{"formula": "rocksalt indium monoselenide", "sg": "Fm-3m", "xc": "r2SCAN", "E_form [eV atom⁻¹]": -0.55, "expt.": "InSe (R3m): formation enthalpy -118 kJ/mol (at 298 K)"}
{"formula": "Ba4As2Se", "sg": "I-42d", "xc": "r2SCAN+rVV10", "E_form [eV atom⁻¹]": -1.69}
{"formula": "Ca3CoN3", "sg": "P63/m", "xc": "r2SCAN", "E_form [eV atom⁻¹]": -0.86}
{"formula": "Sr3NiO4", "sg": "Pmmm", "xc": "r2SCAN+U", "E_form [eV atom⁻¹]": -2.56}
{"formula": "ZnSiAs2 (zinc silicon arsenide)", "sg": "R3m", "xc": "r2SCAN+rVV10", "E_form [eV atom⁻¹]": -0.16, "expt.": "ZnSiAs2 (I-42d): formation enthalpy -92.9 kJ/mol"}
{"formula": "CuTeCl5", "sg": "P4/n", "xc": "r2SCAN+U+rVV10", "E_form [eV atom⁻¹]": -0.68}
{"formula": "AgAuGa2Te4", "sg": "I-4", "xc": "r2SCAN+rVV10", "E_form [eV atom⁻¹]": -0.26}
{"formula": "Zn6Ge5SiAs12", "sg": "I-4", "xc": "r2SCAN", "E_form [eV atom⁻¹]": -0.24}
{"formula": "Ti2O2Te", "sg": "I4/mmm", "xc": "r2SCAN+U", "E_form [eV atom⁻¹]": -2.23}
{"formula": "Tl2Hg3S4", "sg": "P-43m", "xc": "r2SCAN", "E_form [eV atom⁻¹]": 0.03}
{"formula": "InGa4Al5Sb8As2", "sg": "P2", "xc": "r2SCANh", "E_form [eV atom⁻¹]": -0.32}
{"formula": "Ba2AsF7", "sg": "P21/c", "xc": "r2SCAN+rVV10", "E_form [eV atom⁻¹]": -3.44}
{"formula": "TaV2C3", "sg": "P-3m1", "xc": "r2SCAN", "E_form [eV atom⁻¹]": -0.55}
{"formula": "Ag2CuPSe4", "sg": "Pmn21", "xc": "r2SCAN", "E_form [eV atom⁻¹]": -0.16}
{"formula": "CsGe2Cl5", "sg": "Pmn21", "xc": "r2SCAN+rVV10", "E_form [eV atom⁻¹]": -1.34}
{"formula": "BaRe4Si4", "sg": "I4/m", "xc": "r2SCAN", "E_form [eV atom⁻¹]": -0.22}
{"formula": "Be7GeN6", "sg": "C222", "xc": "r2SCAN", "E_form [eV atom⁻¹]": -0.99}
{"formula": "KFeOS", "sg": "Cmcm", "xc": "r2SCAN", "E_form [eV atom⁻¹]": -1.45}
{"formula": "Fe2CoNi", "sg": "P4/mmm", "xc": "r2SCAN", "E_form [eV atom⁻¹]": -0.09}
{"formula": "CoBe4Al", "sg": "P-6m2", "xc": "r2SCAN", "E_form [eV atom⁻¹]": -0.23}
{"formula": "NpWO6", "sg": "P4/nmm", "xc": "r2SCAN+U", "E_form [eV atom⁻¹]": -2.59}
{"formula": "Sc2OS", "sg": "R3m", "xc": "r2SCAN", "E_form [eV atom⁻¹]": -2.53}
{"formula": "MgTe (magnesium telluride)", "sg": "R-3m", "xc": "r2SCAN", "E_form [eV atom⁻¹]": -1.00, "expt.": "MgTe (wurtzite (B4), P63mc): formation enthalpy -208 kJ/mol (298 K)"}
{"formula": "Be4Al2O7", "sg": "R3m", "xc": "r2SCAN", "E_form [eV atom⁻¹]": -2.97}
{"formula": "GeSiTe3", "sg": "C2", "xc": "HSE06", "E_form [eV atom⁻¹]": -0.10}
{"formula": "ThSn2O6", "sg": "C2/m", "xc": "HSE06", "E_form [eV atom⁻¹]": -2.40}
{"formula": "Ba4PdAs2", "sg": "Cc", "xc": "r2SCAN+rVV10", "E_form [eV atom⁻¹]": -1.12}
{"formula": "CsInTe2", "sg": "C2/c", "xc": "r2SCAN+rVV10", "E_form [eV atom⁻¹]": -0.92}
{"formula": "Ti2AlC", "sg": "R-3m", "xc": "r2SCAN", "E_form [eV atom⁻¹]": -0.71}
{"formula": "HgWS2", "sg": "P-6m2", "xc": "r2SCAN+rVV10", "E_form [eV atom⁻¹]": -0.67}
{"formula": "Mn2AlB4", "sg": "Immm", "xc": "r2SCAN", "E_form [eV atom⁻¹]": -0.26}
{"formula": "MgAl2Zr6N9", "sg": "R3m", "xc": "r2SCAN", "E_form [eV atom⁻¹]": -1.75}